compound  space group  system  observed  functional  remark  result
anatase TiO2  -  -  band gap = 3.2 eV (anatase)  HSEsol  -  calculated band-gap energy 3.51 eV
InBN2  P-62m, No. 189  -  -  LDA  -  average volume per atom 11.8 A^3/atom
La2RuAlO6  Fm-3m  -  -  SevenNet-0 (machine-learned potential)  -  G_H 46.50 GPa; E_VRH 129.3 GPa; elastic stiffness c11 267.1 GPa; elastic stiffness c12 162.0 GPa; elastic stiffness c44 42.84 GPa
HfZrSn2S8  C2/m, No. 12  -  -  MACE-MPA-0+D3(BJ) (machine-learned potential)  -  formation energy -1.07 eV per atom
NiSi  Pmmn, No. 59  -  NiSi (Pnma): Debye temperature = 497 K (single crystal, calorimetric, T^3 term of the low-temperature specific heat)  r2SCAN  -  longitudinal sound velocity v_l (polycrystalline) 6.755 km s⁻¹; polycrystalline transverse sound velocity 3.520 km s⁻¹; Debye temperature Θ_D from the average sound velocity 522.3 K
MgZn2S3  P3m1, No. 156  (0001) in-plane biaxial strain of +1%  -  LDA  -  frequency of the lowest Γ-point optical mode (negative values denote imaginary frequencies) 61.99 cm⁻¹
TiWVC2  R3m, No. 160  (0001) in-plane biaxial strain of +2.4%  -  LAK  -  electronic DOS in a window of about ±0.2 eV centered on the Fermi energy 0.365 states/eV per atom
Fe4CoPt5  P4/mmm, No. 123  -  -  PET-OMat-S (machine-learned potential)  without LO-TO splitting  highest phonon wavenumber at q = 0 (without LO–TO splitting) 291 cm⁻¹
NbFe3  Fm-3m  -  -  PBEsol  -  frequency of the lowest Γ-point optical mode (negative values denote imaginary frequencies) 234.3 cm⁻¹
GaBN2  P3m1, No. 156  -  -  WC  -  effective mass of electrons 0.36 m₀
PtAg2H2  Immm, No. 71  -  -  PBEsol  -  a 2.889 Å; unit-cell parameter b 3.804 Å; lattice parameter c 10.35 Å; crystal density 12.05 g cm⁻³; nearest-neighbor distance averaged over all atoms 1.779 Å; shortest Pt nearest-neighbour distance 1.681 Å
WZrS4  P-6m2, No. 187  -  -  GFN1-xTB (tight binding)  doubtful: it relaxed to a cell whose proportions differ from the given one's by over 8%  frequency of the lowest Γ-point optical mode (negative values denote imaginary frequencies) 24.07 cm⁻¹
ordered Hf0.25Zr0.75O2  Pmm2, No. 25  uniaxially strained by +2.4% along [001]  -  PBEsol  -  a 3.570 Å; unit-cell parameter b 7.137 Å; lattice parameter c 5.288 Å; crystal density 7.150 g cm⁻³; nearest-neighbor distance averaged over all atoms 2.061 Å; shortest O nearest-neighbour distance 2.052 Å
SrNi3VO8  R-3m, No. 166  -  -  PBE+U  -  formation energy -1.66 eV per atom
LaScGeI2  -  atomically thin sheet  -  PBE  -  calculated band-gap energy 0.18 eV
CaZn2As2  P-3m1, No. 164  -  volume = 21.03 Å³/atom (diffraction)  CHGNet 0.3.0 (machine-learned potential)  -  average volume per atom 21.6 A^3/atom
Si11C  Pm  -  -  r2SCAN  -  average volume per atom 18.3 A^3/atom
RbNaPb2Cl6  P4/mmm  -  -  BLYP  -  calculated smallest valence-to-conduction band gap at the same k-point 1.730 eV
CrW2CN2  Amm2, No. 38  uniaxially strained by +1% along [100]  -  PBEsol  -  electronic DOS in a window of about ±0.2 eV centered on the Fermi energy 0.478 states/eV per atom; ΔE vs. the undeformed cell 2.538 meV atom⁻¹; σ_uniaxial (tensile > 0) 8.619 GPa
HfWO5  Pm  -1.2% uniaxial strain along [001]  -  r2SCAN  -  average volume per atom 13.5 A^3/atom
ZnGe2O5  Cmcm  -  -  SevenNet-l3i5 (machine-learned potential)  -  formation energy -1.50 eV per atom
CuFeSe2  P3m1  -1.5% biaxial strain in the (0001) plane  -  PBE  -  ε_zz (z normal to the (0001) plane) 1.167 %
InS  -  sheet, +0.75% uniaxial strain in its plane, at right angles to a shortest lattice vector  -  LDA  -  effective mass of electrons 0.23 m₀
Hf2ZrCN2  P-3m1, No. 164  -  -  LDA  -  electronic DOS in a window of about ±0.2 eV centered on the Fermi energy 0.281 states/eV per atom
monoclinic NiP2  -  -  -  PBEsol  -  frequency of the lowest Γ-point optical mode (negative values denote imaginary frequencies) 98.08 cm⁻¹
ZnPbS2  P4mm, No. 99  under 4 GPa pressure  -  rev-vdW-DF2  -  average volume per atom 21.0 A^3/atom
TaWB4  P-6m2, No. 187  lattice parameters set to ZrWB4 values  -  PBE  -  calculated band-gap energy 0.00 eV
BiSbSTe2  -  sheet, +1.5% biaxial strain in its plane  -  HSE06@PBE  doubtful  EA 4.36 eV
BaSrTi2O6  Amm2  -3% uniaxial strain along [001]  BaSrTi2O6 (alloy, Pm-3m): smallest direct gap = 3.96 eV (film, optical transmittance)  r2SCAN  -  calculated smallest valence-to-conduction band gap at the same k-point 2.378 eV
Si4C  Cm  -0.5% biaxial strain in the (0001) plane  -  PBEsol  -  electronic DOS in a window of about ±0.2 eV centered on the Fermi energy 0.157 states/eV per atom; ΔE vs. the undeformed cell 0.401 meV atom⁻¹; average in-plane stress (tensile positive) -0.692 GPa
In  R-3m, No. 166  -  In (I4/mmm): volume = 26.02 Å³/atom (diffraction)  PBE+D3  -  average volume per atom 27.1 A^3/atom
ZnSnSi2O7  C2, No. 5  -  -  PBE  -  average distance from the Zn site to its 4 nearest neighbors 2.080 Å